First-principles data

When BaBiBS4 in P21/m is calculated with r²SCAN+rVV10, the V/N is 22.5 Å^3/atom. When BaBiBS4 (C2/m) is measured, the volume is 24.76 Å³/atom (293 K, diffraction).